{"formula": "(110)-oriented InGaN2 surface", "sg": "I-42d", "case": "6.8 Å thick layer", "xc": "HSE06@PBE", "calculated bandgap energy [eV]": 1.6, "experiment": "In0.5Ga0.5N (alloy, wurtzite, P63mc): band gap = 1.75 eV (film, 295 K, optical absorption)"}
{"formula": "AgBi2S3Br", "sg": "P2_1/m", "xc": "DFT-PBEsol", "v_t (polycrystal) [km/s]": 1.641, "elastic Debye temperature θ_D [K]": 192.4}
{"formula": "Ta2VC3", "sg": "C2/c", "xc": "DFT-PBE", "average DOS within approximately ±0.4 eV of the Fermi level [states/eV per atom]": 0.434}
{"formula": "Na2CuF4", "sg": "P2_1/c", "xc": "DFT-PBEsol", "magnetic moment [μB/atom]": 0.1}
{"formula": "WMoS2Te2", "sg": "P-6m2", "case": "neutral missing tellurium atom (v_{Te}), 24-atom simulation cell", "xc": "PBE+D3(BJ)", "calculated energy of the lowest unoccupied state relative to the highest occupied state [eV]": 0.000}
{"formula": "(110)-oriented zinc blende cadmium monosulfide surface", "sg": "F-43m", "case": "16.8 Å thick layer", "xc": "rSCAN", "VBM depth below vacuum [eV]": 6.3, "experiment": "CdS (phase not stated): ionisation energy = 6.7 eV (single crystal, (110) face, 1x1 surface)"}
{"formula": "Ge3Si7", "sg": "Cm", "xc": "PET-MAD-S 1.6 (machine-learned potential)", "isotropic shear modulus μ (Hill approximation) [GPa]": 51.45, "polycrystalline Young's modulus (Hill) [GPa]": 127.7, "Voigt-Reuss-Hill Poisson ratio ν_VRH": 0.240, "empirical Vickers hardness estimate [GPa]": 7.769}
{"formula": "AgAl6", "sg": "C2/m", "xc": "DFT-PBEsol", "shortest interatomic contact [angstrom]": 2.759}
{"formula": "(10-10)-oriented vanadium(III) nitride surface", "sg": "P6_3/mmc", "case": "4.8 Å thick layer", "xc": "DFT-r2SCAN", "work function [eV]": 4.4, "experiment": "VN (Fm-3m): work function = 3.56 eV"}
{"formula": "(101)-oriented strontium iron arsenide surface", "sg": "I4/mmm", "case": "3.8 Å thick layer", "xc": "DFT-PBEsol", "remark": "doubtful", "VBM depth below vacuum [eV]": 4.5}
{"formula": "GeSi2O6", "sg": "C2", "case": "aluminum atom occupying a silicon lattice site (Al_{Si}), 1/8 substitution", "xc": "DFT-PBE", "total magnetization of the cell [Bohr magnetons]": 1, "highest spin magnetic moment among all atomic sites [Bohr magnetons]": 0.160}
{"formula": "(100)-oriented FeCoB2 surface", "sg": "Pmn2_1", "case": "4.5 Å thick layer", "xc": "DFT-PBEsol", "mean nearest-neighbor separation [angstrom]": 1.931, "vertical distance between the film's topmost and bottommost nuclei [angstrom]": 2.944, "shortest interatomic contact [angstrom]": 1.798}
{"formula": "NiFe", "sg": "R-3m", "case": "(11-20) surface, 3.7 Å film", "xc": "PET-OMat-S (machine-learned potential)", "E_surf [J m⁻²]": 2.3}
{"formula": "GaAl2P3", "sg": "I-4m2", "case": "(100) surface, 3.9 Å film", "xc": "PBE+D3", "remark": "doubtful: it includes the strain energy of another functional's geometry", "E_surf [J m⁻²]": 0.9}
{"formula": "(010)-oriented PtNiCu2 surface", "sg": "C2/m", "case": "7.9 Å thick layer", "xc": "DFT-PBEsol", "E_surf [J m⁻²]": 2.3}
{"formula": "trisodium bismuthide", "sg": "Fm-3m", "xc": "DFT-r2SCAN", "formation energy [eV per atom]": -0.5, "experiment": "Na3Bi (P63/mmc): formation enthalpy = -191 kJ/mol"}
{"formula": "InAl2GaAs3Sb", "sg": "Cm", "xc": "DFT-PBEsol", "volume per atom [A^3/atom]": 26}
{"formula": "PtAgCuZn", "case": "slab cut parallel to the (110) plane, thickness ≈ 9 Å, indices referred to the ordered cell, Cd substituted for the outermost Ag", "xc": "DFT-PBEsol", "mean nearest-neighbor separation [angstrom]": 2.592, "geometric thickness (center to center of the outermost atoms) [angstrom]": 7.421, "separation between a replacement atom and the closest atom in the rest of the thin film [angstrom]": 2.744}
{"formula": "(100)-oriented In2GaAs3 surface", "sg": "I-4m2", "case": "8.4 Å thick layer", "xc": "HSE03", "electron affinity χ [eV]": 3.8}
{"formula": "Ti5Ge3", "sg": "P6_3/mcm", "case": "vanadium atom occupying a titanium lattice site (8-fold site), V doping level: 5%", "xc": "DFT-PBE", "average DOS within approximately ±0.4 eV of the Fermi level [states/eV per atom]": 0.729}
{"formula": "Zr3CN2", "sg": "I4/mmm", "case": "(001) surface, 13.8 Å film", "xc": "DFT-r2SCAN", "work function [eV]": 2.3}
{"formula": "(100)-oriented SrCdSi3 surface", "sg": "I4mm", "case": "7.0 Å thick layer", "xc": "DFT-PBE", "E_surf [J m⁻²]": 0.5}
{"formula": "CdSnAsP", "sg": "Cc", "xc": "DFT-r2SCAN", "ρ [g/cc]": 5.204, "mean nearest-neighbor separation [angstrom]": 2.562, "lattice parameter a [angstrom]": 8.537, "unit cell dimension b [angstrom]": 8.539, "lattice parameter c [angstrom]": 7.262, "cell angle beta (conventional cell) [°]": 125.7}
{"formula": "CuI", "sg": "P4/nmm", "case": "sheet, 2 layers", "xc": "GLLB-SC", "harmonic mean of the directional hole effective masses [mₑ]": 0.548}
{"formula": "(0001)-oriented Si3As3N surface", "sg": "P6_3/m", "case": "9.6 Å thick layer", "xc": "HSE06@PBE", "calculated bandgap energy [eV]": 1.7}
{"formula": "cubic SrTiO3", "sg": "Pm-3m", "case": "La substituting for Sr, 1 in 8", "xc": "AM05", "remark": "doubtful: it includes the strain energy of another functional's geometry", "ΔE_sub [eV]": -1.0}
{"formula": "columbium carbide", "sg": "P6_3/mmc", "xc": "DFT-r2SCAN", "average DOS within approximately ±0.4 eV of the Fermi level [states/eV per atom]": 0.432}
{"formula": "RbSO2F", "sg": "P21/m", "case": "(001) surface, 20.4 Å film", "xc": "PBE0@PBE", "electron affinity χ [eV]": 1.3}
{"formula": "CoNiSi4", "sg": "R-3m", "case": "iridium atom occupying a nickel lattice site (Ir_{Ni}), 1/4 substitution", "xc": "DFT-PBEsol", "ΔE_sub [eV]": 0.0}
{"formula": "Re2N", "sg": "P6_3/mmc", "case": "oxygen atom occupying a nitrogen lattice site (O_{N}), 1/8 substitution", "xc": "DFT-PBEsol", "ΔE_sub [eV]": -0.3}
{"formula": "TiMoSSe3", "sg": "P3m1", "case": "neutral missing selenium atom (v_{Se}) (site 5 of 6), 36-atom simulation cell", "xc": "PBE+D3(BJ)", "mean outward NN displacement Δr around the defect [angstrom]": 0.019, "maximum displacement of a host atom from its unrelaxed position [angstrom]": 0.093}
{"formula": "(0001)-oriented NaMo3Se3 surface", "sg": "P6_3/m", "case": "6.8 Å thick layer", "xc": "PET-OMAD-S (machine-learned potential)", "E_surf [J m⁻²]": 1.1}